Simulation summary

At the r²SCAN+rVV10 level, the (221) surface of La2Pt2In [P4/mbm] shows a γ_surf of 1.25 J m⁻².
At the SCAN level, W4GeP3 [Pm] shows a formation energy from the elements of -0.20 eV/atom.
Experiment gives LiBiF6 (R-3) a volume of 13.55 Å³/atom (diffraction). At the HSE06+D3 level, LiBiF6 [P-3, no. 147] shows a volume of 13.0 Å^3/atom.
According to G₀W₀@r²SCAN, ordered CdTe0.5S0.5 [R3m, no. 160] (start: r²SCAN) has a minimum over k of Ec(k) − Ev(k) in r2SCAN-based G0W0 of 1.16 eV and a ΔEg (direct minus fundamental, G0W0 from r²SCAN) of 0.00 eV.
At the DFT (r2SCAN) level, La2Be2O5 [C2/c] shows a rigidity modulus of 82 GPa and a Young modulus of 210 GPa.
According to r²SCAN+U, NiFe2Si2O8 [P21/c] has a magnetic moment of 0.00 μB/atom.
At the hybrid DFT (HSE06) level, AgBeAlTe3 [Cc, no. 9] shows a calculated smallest direct gap of 2.77 eV.
According to DFT (r2SCAN), Zr2Zn3 [I4/mmm, no. 139] has a formation energy from the elements of -0.26 eV/atom.
According to r²SCAN+rVV10, Cd4Te2SeS [Pc, no. 7] has a volume of 30.4 Å^3/atom.
At the r²SCAN+rVV10 level, Ge2NbOF7 [Pc] shows an EST(h⁺) of 1.35 eV and a depth of the hole polaron level of 3.02 eV.
According to r²SCAN+rVV10, Si4Se [Cmcm, no. 63] has a formation energy from the elements of -0.11 eV/atom.
At the r²SCAN, harmonic level, ZnH2 [I-42d, no. 122] shows a lowest Γ-point optical phonon frequency (r2SCAN, negative if imaginary) of 140 cm^-1, a highest zone-centre mode frequency from r²SCAN, neglecting LO–TO splitting of 1707 cm^-1, a r2SCAN frequency of the softest cell-doubling mode (imaginary shown as negative) of 43 cm^-1, a frequency of the most unstable phonon mode from r2SCAN (negative, or 0 if all modes are stable) of 0 cm^-1, a maximum phonon energy ħω_max (r²SCAN) of 1718 cm^-1 and a ⟨ωph⟩ (r2SCAN) of 756 cm^-1.
At the DFT (r2SCAN) level, CuZn2GaTe4 [Pc, no. 7] shows a ρ_calc of 5.75 g/cm3, a decomposition energy (negative if stable) of 13 meV/atom and a cohesion energy of 2.79 eV/atom.
According to hybrid DFT (HSE06), CuAlSi2As4 [I-4, no. 82] has a magnetic moment of 0.00 μB/atom.
According to r²SCAN+rVV10, the (110) surface of GeTa4Te4 [Ibam] has a γ_surf of 0.16 J m⁻².
At the DFT (r2SCAN) level, Co15Ni2Sn [P4/nmm] (remark: the magnetic order is undecided) shows a highest magnetic moment on any atom of 1.98 Bohr magnetons, a μ_0M_s of 1.59 T, an absolute DOS spin polarization at EF of 56 % and an E(lowest non-FM order) − E(FM) of 0.0 meV per magnetic atom.
At the DFT (r2SCAN) level, the (10-1) BaIrO4 surface [P-1, no. 2] shows an ionization potential of 3.90 eV.
At the r²SCAN+rVV10 level, the (01-15) Ca7Mg2Sb2Te6 surface [P-3m1, no. 164] shows an ionization potential of 4.32 eV.
According to DFT (r2SCAN), Lu8Sc7In4HfN20 [R3m, no. 160] has a volume of 12.4 Å^3/atom.
At the hybrid DFT (HSE06) level, Ni2FeTaO6 [R3, no. 146] shows a highest magnetic moment on any atom of 3.91 Bohr magnetons, a μ_0M_s of 0.11 T and an E(lowest non-FM order) − E(FM) of -63 meV per magnetic atom.
At the DFT (r2SCAN) level, ZnBeS2 [P4_12_12, no. 92] shows an interband spacing to the next-higher band at the electron band edge of 0.23 eV, a minimum VB1–VB2 splitting over states near the VBM of 0.00 eV, a minimum eigenvalue of the hole effective-mass tensor of 0.75 m₀, a mh* along the heaviest direction of 1.63 m₀, a depth of the highest opposite-spin valence state below the valence band maximum of 0.00 eV and an energy separation between the highest and second-highest valence bands at the VBM k-point of 0.13 eV.
At the DFT (r2SCAN) level, the (100) Lu5Co4Ge10 surface [P4/mbm, no. 127] (spin-unpolarized) shows a γ_surf of 1.50 J m⁻².
At the DFT (r2SCAN) level, the (001) surface of Cr2Ti2N5 [C2/m] shows a γ_surf of 1.32 J m⁻².
At the DFT (r2SCAN) level, Ti2NbAl [I4/mmm, no. 139] shows a ρ_calc of 5.31 g/cm3, a decomposition energy (negative if stable) of 71 meV/atom, a cohesion energy of 5.08 eV/atom and a N(EF) of 0.93 per eV per atom.